Simulation summary

Task: estimate the LDA result for Al2SSe3Tl2 in P3m1 (-3% biaxial strain in the (0001) plane).
Answer: volume 21 Å^3/atom

Q: What does HSE06 give for rock-salt PbSe (+1.2% biaxial strain in the (110) plane)?
A: The volume is 30 Å^3/atom.
In the lab, unstrained PbSe (Fm-3m) shows a volume of 28.71 Å³/atom (diffraction).

Q: What does optB88-vdW give for AsF6K in R-3?
A: The volume is 14 Å^3/atom.
Experiment gives it a volume of 14.17 Å³/atom (291 K, diffraction).

Q: What does BLYP give for intermetallic MoPt4 in I4/m?
A: The volume is 16 Å^3/atom.

Task: estimate the r²SCAN result for AgCdCuS2SnTe2 in C2.
Answer: volume 27 Å^3/atom

Task: estimate the GGA-PBEsol result for hafnium niobium carbide (HfNbC2) in R3m.
Answer: volume 12 Å^3/atom

Q: What does GGA-PBEsol give for vanadium copper rhenium arsenide (V4CuRe3As4) in I4mm?
A: The volume is 14 Å^3/atom.

Task: estimate the r²SCAN result for intermetallic Ti4IrZn in P4/mmm.
Answer: volume 16 Å^3/atom

Task: estimate the HSE06 result for Na6OTe2 in Fm-3m.
Answer: volume 25 Å^3/atom

Q: What does PET-OMAD-S (machine-learned potential) give for cesium gallium telluride (CsGaTe2) in P-1 (remark: doubtful)?
A: The volume is 39 Å^3/atom.
As measured, CsGaTe2 (C2/c) has a volume of 38.40 Å³/atom (diffraction).

Task: estimate the HSE06 result for Ti3AuAl2 in P4/mmm.
Answer: volume 16 Å^3/atom

Task: estimate the BEEF-vdW result for Hf2SiC in P63/mmc.
Answer: volume 16 Å^3/atom

Task: estimate the PET-MAD-S 1.6 (machine-learned potential) result for MgCd3SeTe3 in Pmm2.
Answer: volume 33 Å^3/atom

Task: estimate the PET-MAD-S 1.6 (machine-learned potential) result for magnesium indium selenide (MgIn2Se4) in P-42m.
Answer: volume 29 Å^3/atom

Task: estimate the LDA result for Cd3HgSeTe3 in R3m.
Answer: volume 32 Å^3/atom

Q: What does PET-OMAD-S (machine-learned potential) give for Mg4STe3 in Cm (+2% biaxial strain in the (001) plane)?
A: The volume is 31 Å^3/atom.

Task: estimate the PET-OMAD-S (machine-learned potential) result for L12 Ni3Sn in Pm-3m.
Answer: volume 12 Å^3/atom
Experimentally, it has a volume of 13.03 Å³/atom (diffraction).

Q: What does SevenNet-l3i5 (machine-learned potential) give for intermetallic NbTa3Ru2 in Amm2?
A: The volume is 17 Å^3/atom.

Q: What does GGA-PBEsol give for barium copper sulfide (BaCu2S2) in I41/amd?
A: The volume is 24 Å^3/atom.
In experiments on BaCu2S2 (Pnma), the volume is 19.51 Å³/atom (diffraction).

Task: estimate the GGA-PBEsol result for Ti4Ru in R-3m.
Answer: volume 15 Å^3/atom

Q: What does AM05 give for lanthanum copper oxide (LaCuO2) in P63/mmc?
A: The volume is 18 Å^3/atom.
Experiment gives LaCuO2 (R-3m) a volume of 18.10 Å³/atom (diffraction).

Task: estimate the r²SCAN result for Cd2Mg4Se5Te in P1.
Answer: volume 28 Å^3/atom

Task: estimate the r²SCAN+rVV10+SOC result for BeHg2SeTe2 in Imm2 (at 3 GPa).
Answer: volume 27 Å^3/atom

Task: estimate the r²SCAN+SOC result for intermetallic Nb5MoSn2 in P-4m2.
Answer: volume 18 Å^3/atom